Simulation summary

r2SCAN gives Cu24MnSn3W4S32 (space group I-42m) a shear modulus of 24 GPa and a Young's modulus of 64 GPa.

r2SCAN+rVV10 predicts that ordered GeSe0.5S0.5 (space group No. 11) has a bulk modulus of 30 GPa.

r2SCAN gives Li3CuO2 (space group No. 72) a volume of 9.2 Å³ per atom.

r2SCAN+U (on a learned potential's structures, which DFT didn't relax again where its forces were small, with any size correction from that potential's own relaxations) predicts that Ba2CeMnO5 (space group No. 74) (ion: O, by: vacancy, directions: 1) (remark: here with no correction for the supercell's size) has a migration barrier for O by vacancies along the easiest path of 0.80 eV.

r2SCAN+rVV10 predicts that Hf3Zn2Ga10Al (space group C2) has a bulk modulus of 103 GPa.

r2SCAN predicts that Al2CS (space group No. 122) has an electronic permittivity by r2SCAN of 6.01.

r2SCANh predicts that SrMg3Zn12Se16 (space group No. 119) has a formation energy of -1.05 eV per atom.

the study of a defect (r2SCAN+rVV10, against HSE06's band edges) predicts that the point defect Li_i in MgBeSn2As4 (space group No. 82) has a defect's formation energy in mid-gap, under the growth that favours it of 0.55 eV and an interstitial's formation energy in mid-gap, from its element of -0.68 eV.

LDA gives half-Heusler ScAuSn (compare: mixture) a volume in LDA of 21.43 Å³ per atom and a formation energy in LDA of -0.860 eV per atom. Experimentally, it has a volume of 22.04 Å³/atom (diffraction).

r2SCAN predicts that Ta4Nb3W (space group No. 123) has a net magnetic moment of 0.00 μB per atom.

r2SCAN predicts that Ca2PbN (space group No. 194) (no spin) has a density of 5.41 g/cm³, a cohesive energy of 3.79 eV/atom and a states at Fermi level of 0.546 per eV per atom.

r2SCAN predicts that Nb12O29 (space group C2/m) has an elongation of the equilibrium shape of 1.13, a flatness of the equilibrium shape of 1.46, a share of the equilibrium shape on its main form of face of 41.5 %, a mean surface energy of the equilibrium shape of 0.77 J/m², a formation energy of a 5 nm particle of -2.783 eV per atom and a sphericity of the equilibrium shape of 0.82.

r2SCAN predicts that PtSnTe (space group No. 29) has a volume of 23.4 Å³ per atom.

r2SCAN predicts that interstitial Li in Ba4(CN2)N2 (space group Pnma) (remark: may include the filling of a band, with the framework broken) has a binding energy of one added Li atom of -1.09 eV.

r2SCAN gives BaPt2In3 (space group No. 12) a shear modulus of 29 GPa and a Young's modulus of 78 GPa.

r2SCAN gives SrZn2As2 (space group No. 62) a volume of 22.0 Å³ per atom.

HSE06 gives YScN2 (space group No. 166) a calculated band gap of 0.94 eV.

r2SCAN predicts that the (10-1) surface plane of Bi11AsF36 (space group No. 5) (remark: perhaps lowered by a distortion) has a surface energy of 0.44 J/m².

HSE06 predicts that gurimite (barium orthovanadate) has a calculated least direct gap of 5.55 eV. Experimentally, it has an optical gap of 3.57 eV (powder, diffuse reflectance edge).

r2SCAN+U predicts that the (01-12) surface of V3MoO6 (space group R3) has an adsorption energy of H2O on a metal or metalloid ion of -1.35 eV, an adsorption energy of NH3 on a metal or metalloid ion of -1.51 eV and an adsorption energy of H2O on a metal or metalloid ion less that of NH3 of 0.16 eV.

HSE06 predicts that Na8Si7O18 (space group No. 166) has a calculated least direct gap of 6.65 eV.

r2SCAN+rVV10 predicts that Mg2Ge3O8 (space group No. 186) has a net magnetic moment of 0.00 μB per atom.

r2SCAN gives Mn2Ni5Si (space group No. 55) an energy of the cheapest swap of two unlike atoms of 0.62 eV.

BEEF-vdW, on RPBE's structures predicts that the (112) surface plane of ThW2SiC (space group No. 63) has an adsorption energy of H by BEEF-vdW of -0.98 eV.

r2SCAN predicts that the neutral point defect V_C in ordered Hf0.2Zr0.8C (space group No. 139) has a change of the net moment by a vacancy of 0.00 μB.

r2SCAN0 gives Sr7MgSn8F48 (space group Fm-3m) a formation energy of -3.36 eV per atom.

r2SCAN+rVV10, with faces that a learned potential relaxed and DFT didn't predicts that La4Ru (space group No. 141) has a formation energy of a 5 nm particle, from slabs that a learned potential relaxed and DFT didn't of 0.023 eV per atom.

r2SCAN+rVV10 predicts that Bi3SbTe2 (space group P3m1) has a density of 8.12 g/cm³, an energy above competing phases of 7 meV/atom, a cohesive energy of 2.73 eV/atom and a states at Fermi level of 0.05 per eV per atom.

PBE0 predicts that Ca12RuV7O32 (space group No. 1) has a formation energy of -2.81 eV per atom.

HSE06 gives K2CaPbO4 (space group P2/c) a calculated least direct gap of 3.00 eV.

r2SCAN predicts that the (130) surface plane of MgHg8Cd7O16 (space group No. 12) has a surface energy of 0.49 J/m².

r2SCAN+rVV10 predicts that C2H4O2SeS (space group No. 7) has a density of 2.50 g/cm³, an energy above competing phases of 319 meV/atom and a cohesive energy of 3.95 eV/atom.